DFT results

| Crystal | Space group | System | Method | Remark | Calculated smallest direct gap [eV] | observed |
|---|---|---|---|---|---|---|
| demicheleite-(Cl) (BiSCl) | Pnma | - | r2SCAN0 | - | 3.75 | band gap = 1.89 eV (SbSI type) |
| chalcopyrite silver aluminum selenide | - | r2SCAN-optimized structure | HSE06 with spin-orbit coupling | - | 2.25 | band gap = 2.55 eV (chalcopyrite) |
| InGaO₃ II | - | - | vdW-DF3-opt2 | - | 1.67 | InGaO3 (β-Ga2O3 type, C2/m): band gap = 3.3 eV (approximate) |
| rhombohedral indium hydroxide | R-3, rhombohedral | r2SCAN-optimized structure | G₀W₀@PBE | - | 5.40 | In(OH)3 (Im-3): band gap = 5.15 eV |
| cotunnite-type lead bromide | Pnma, orthorhombic | - | HSEsol | - | 4.09 | band gap = 4.1 eV (8 K, two-photon excitation spectroscopy) |
| geikielite (magnesium titanate) | R-3, rhombohedral | r2SCAN-optimized structure | an optimally tuned hybrid | - | 6.00 | band gap = 3.7 eV (geikielite) |
| orthorhombic strontium bismuth niobate | Cmc2₁, orthorhombic | - | HSE06+D3 | - | 3.64 | band gap = 3.43 eV (orthorhombic) |
| Ruddlesden-Popper Sr2TiO4 | I4/mmm | on the r2SCAN structure | HISS | - | 4.45 | - |
| orthorhombic Ba₂SmInSe₅ | Cmc2₁, orthorhombic | - | r2SCANh | 4f levels left out | 2.12 | - |
| Mn2SiO4 | Pnma | - | HSEsol | - | 3.68 | - |
| NaInSe2 | R-3m | on the r2SCAN structure | QSGW with the vertex | - | 2.59 | - |
| orthorhombic Cs₂ZnSn₃Se₈ | P2₁2₁2₁, orthorhombic | based on the r²SCAN-rVV10 crystal structure | G₀W₀@r2SCAN | - | 2.47 | band gap = 2.12 eV (orthorhombic) |